First-principles data

Calculations on the (001) surface of SrRuGe (space group P4/nmm) with r2SCAN yield an adsorption energy of H2O by r2SCAN of -0.75 eV, an adsorption energy of NH3 by r2SCAN of -0.62 eV and an adsorption energy of H2O less that of NH3 by r2SCAN of -0.139 eV. In experiments on Al0.25Ga0.75N (alloy), the optical gap is 4.2 eV (film, nanostructure, 10 K, approximate absorption edge, waveguide layer in GaN quantum dot heterostructure, photoluminescence excitation). With HSE06, we obtain for AlGa3N4 (space group Pm, #6) a calculated band gap of 3.8 eV. Calculations on Tl on Pb's site in Pb8Zr5Ti3O24 (space group Pm) with the study of a defect (r²SCAN, against HSE06's band edges) yield a defect's formation energy in mid-gap, under the growth that favours it of -0.01 eV. With r²SCAN+U, we obtain for the (110) face of V3HfO9 (space group P2_1/c, #14) (on: anion) an adsorption energy of H on an anion of -1.01 eV. With r2SCAN, we obtain for the (011) face of In2Ba (space group Imma, #74) a work function of 2.7 eV. Calculations on the (20-1) surface of Ba3Mg2Bi4 (space group C2/m) with r²SCAN+rVV10 yield a work function of 2.6 eV. Calculations on SiAs (space group P63/mmc) with r²SCAN+rVV10 yield a formation energy of -0.1 eV per atom. Calculations on the (112) surface of Lu4HfN5 (space group I4/mmm) with r2SCAN yield a surface energy of 1.7 J/m². In the lab, ReO3 (Pm-3m) shows a band gap of 0 eV (metallic, no gap). Calculations on cubic ReO3 (no spin) with r2SCAN yield a calculated band gap of 0.0 eV. In experiments on Cu2SiS3 (wurtzite, P63mc), the density is 3.81 g/cm³ (high-temperature modification). Calculations on Cu2SiS3 (space group Imm2, #44) with r²SCAN+rVV10 yield a density of 4.03 g/cm³, an energy above competing phases of 14 meV/atom and a cohesive energy of 4.26 eV/atom. Calculations on Fe2CdO4 spinel ferrite with r²SCAN+U+rVV10 yield a largest atomic moment of 4.01 μB, a magnetisation of 0.00 T and a lead of parallel spins over the best other order of -20 meV per magnetic atom. With r2SCAN, we obtain for Dy5Zn3 (space group P4/mmm) a formation energy of -0.3 eV per atom. Calculations on PdLi2O3 (space group C2/m, #12) with r2SCAN yield a bulk modulus of 117 GPa. With the study of adsorption in BEEF-vdW (on RPBE's structures), we obtain for the (31-1) face of Zr4BN2 (space group C2/m, #12) (slab: large) a spread of the adsorption energy of CO over BEEF-vdW's ensemble of 0.40 eV. With r2SCAN, we obtain for WTi2Si2 (space group P4/mbm, #127) a volume of 15 Å³ per atom. With r2SCAN, we obtain for Pr24Mg7Hf (space group P4/mmm) a formation energy of 0.0 eV per atom. In experiments on SnKAs (P63mc), the band gap is 0.65 eV (powder, diffuse reflectance). Calculations on SnKAs (space group P6_3mc, #186) with r²SCAN+rVV10 yield a calculated band gap of 0.7 eV. With r²SCAN+rVV10, we obtain for GaEr7Na24Br48 (space group P-1, #2) a density of 4.16 g/cm³ and an energy above competing phases of 16 meV/atom. With r2SCAN, we obtain for a neutral vacant zinc site (VZn) in Zn2Ni3Ce (space group P6/mmm, #191) a change of the net moment by a vacancy of 1.79 μB. Calculations on the (310) face of A15 Mo3Ge with r2SCAN yield a work function of 4.3 eV. Calculations on a bismuth-on-selenium substitution (BiSe) in BeZn3Se4 (space group P-43m, #215) with r²SCAN, against HSE06's band edges yield a defect's donor level, below the conduction-band bottom of 2.17 eV, a defect's acceptor level, above the valence-band top of 1.46 eV and a defect's deepest level, from the nearer band edge of 1.46 eV. With r2SCAN, we obtain for the (10-12) face of TaHf2C3 (space group P-3m1, #164) a surface energy of 1.8 J/m². Calculations on cubic MoF6 (space group Im-3m, #229) (start: r²SCAN) with GW (G0W0@r²SCAN) yield a calculated band gap of 8.8 eV. With r2SCAN, we obtain for Ti4ON3 (space group Pm-3m, #221) a net magnetic moment of 0.0 μB per atom.